DFT results

BLYP gives B6 Eu1 (space group Pm3̄m) an elastic constant C33 of 413 GPa, an elastic constant C44 of 65.6 GPa and an elastic constant C66 of 65.6 GPa. Experiment gives it a C44 of 60 GPa (single crystal, 200 K, ultrasonic).
HSE predicts that paraelectric SbSI (space group Pnma) has a calculated band gap of 2.36 eV. Experimentally, it has a band gap of 1.9 eV (powder, room-temperature diffuse reflectance).
LC-ωPBE gives Br1 In1 Sb2 Se4 (space group C2/m) (on the r2SCAN+rVV10 structure) a calculated least direct gap of 5.70 eV. In experiments on it, the band gap is 1.35 eV (UV-vis diffuse reflectance).
LAK gives ordoñezite (ZnSb₂O₆) a calculated least direct gap of 1.69 eV. When it is measured, the optical gap is 3.38 eV (the weak onset of a forbidden direct transition, at an unstated temperature, from a Tauc plot, on a single crystal).
BLYP predicts that chalcopyrite ZnGeP2 (space group I-42d) has an isotropic shear modulus of 46.2 GPa, an isotropic Young's modulus of 111 GPa, an isotropic Poisson's ratio of 0.201, an elastic constant C11 of 106 GPa, an elastic constant C12 of 39.0 GPa and an elastic constant C13 of 40.3 GPa.
r2SCAN+rVV10 predicts that O4 P1 Yb1 (space group I4₁/amd) (remark: the highest polar mode's) has a TO phonon at Γ of 1063 cm⁻¹.
rev-vdW-DF2 gives F3 Sb1 (space group Ama2) a lattice constant a of 7.183 Å, a lattice constant b of 7.404 Å and a lattice constant c of 4.885 Å. As measured, it has a = 7.26, b = 7.46, c = 4.95 Å (diffraction, on the paper's own axes).
HSE gives rock-salt BaS (space group Fm3̄m) an electronic permittivity of 4.28. In experiments on BaS (Fm-3m), the electronic permittivity is 4.5 (rock-salt).
HSE gives K2ReH9 (space group P-62m) (on the r2SCAN structure) a calculated band gap of 6.45 eV.
r2SCANh predicts that kagome-staircase Ni₃V₂O₈ has a bulk modulus of 148 GPa. In the lab, it shows a bulk modulus of 143 GPa (powder, high-pressure X-ray diffraction to 7.6 GPa).
G₀W₀@r2SCAN, plus r2SCAN's shift by spin-orbit coupling predicts that B3 Ba5 F1 O9 (space group Pnma) (on the r2SCAN structure) has a calculated band gap of 6.62 eV. As measured, B3 Ba5 F1 O9 (Pnma) has an optical gap of 5.3 eV (orthorhombic, Sr5(BO3)3F type, single crystal, 300 K, optical absorption).
revPBE predicts that C16 Zr₂Ni (space group I4/mcm) has an isotropic shear modulus of 18.2 GPa, an isotropic Young's modulus of 51.8 GPa, an isotropic Poisson's ratio of 0.425, an elastic constant C11 of 152 GPa, an elastic constant C12 of 120 GPa and an elastic constant C13 of 84.2 GPa. In the lab, it shows a C11 of 154.77 GPa (single crystal, 293 K), a C12 of 128.2 GPa (single crystal, 293 K) and a C13 of 85.7 GPa (single crystal, 293 K). In the lab, Zr2Ni (I4/mcm) shows a Young's modulus of 76.82 GPa (polycrystal, film, nanoindentation).
AM05 predicts that Eu1 F3 (space group Pnma) has a net magnetic moment of 1.50 μB per atom.
HSE06+D3 predicts that sperrylite (PtAs₂) has a calculated least direct gap of 1.56 eV.
r2SCAN0 predicts that cubic ZrO₂ (remark: without LO-TO splitting) has a highest zone-center phonon frequency of 594 cm⁻¹. In the lab, ZrO2 (monoclinic, P21/c) shows a highest zone-centre phonon of 753 cm⁻¹ (powder, Raman spectroscopy).
r2SCANh predicts that CsCl-type TmCd (space group Pm3̄m) has a bulk modulus of 67 GPa.